According to MACE-MPA-0 (machine-learned potential), silver copper germanide (Ag₅CuGe₂) (space group Pmm2) has a lowest zone-centre optic mode frequency (negative when imaginary) of 41.55 cm-1. At the PBEsol level, a two-dimensional structure of GeBi₂Te₄ shows a lowest zone-centre optic mode frequency (negative when imaginary) of 29.43 cm-1. At the GFN1-xTB (tight binding) level, Ge5Si (space group Imm2) (+1.5% biaxial strain in the (001) plane, other dimensions held) shows a lowest zone-centre optic mode frequency (negative when imaginary) of 69.26 cm-1. At the PBEsol level, hafnium zirconium oxide (HfZrO₄) (space group Pc) (-1.6% equibiaxial strain in (001)) shows a lowest zone-centre optic mode frequency (negative when imaginary) of 135.2 cm-1. At the PET-MAD-S 1.6+D3(BJ) (machine-learned potential) level, NbP (space group I41md) (-4.5% biaxial strain in the (100) plane) shows a lowest zone-centre optic mode frequency (negative when imaginary) of 192.2 cm-1. According to PBEsol, intermetallic IrNiCu₂ (space group P4mm) has a lowest zone-centre optic mode frequency (negative when imaginary) of 115.2 cm-1. According to optB88-vdW, lead strontium fluoride (PbSrF₄) (space group R3̄m) has a lowest zone-centre optic mode frequency (negative when imaginary) of 63.39 cm-1. At the PBE level, intermetallic La₃Al (space group Pm3̄m) (with the lattice vectors of La₃In) shows a lowest zone-centre optic mode frequency (negative when imaginary) of 37.56 cm-1. According to PBEsol, cubic BaSnO₃ has a lowest zone-centre optic mode frequency (negative when imaginary) of 121.3 cm-1, an ε_∞ (isotropic average) of 5.011, an orientationally averaged refractive index in the long-wavelength limit of 2.239 and a Δn (n_e − n_o) of 0.000. As measured, it has an electronic permittivity of 4.3 (cubic perovskite, single crystal, 300 K, spectroscopic ellipsometry) and a refractive index of 2.35 (cubic perovskite, single crystal, at 355 nm). At the optB88-vdW level, In₂SeS (space group R3m) shows a lowest zone-centre optic mode frequency (negative when imaginary) of 38.46 cm-1. At the CHGNet 0.3.0 (machine-learned potential) level, Ge₂STe (space group Pm) (shear strain of +1.5% between the [001] and [010] directions) shows a lowest zone-centre optic mode frequency (negative when imaginary) of 38.96 cm-1. According to PBEsol, tin lead sulfide (SnPb₂S₃) (space group Immm) (+4.5% equibiaxial strain in (001)) has a lowest zone-centre optic mode frequency (negative when imaginary) of -106.7 cm-1.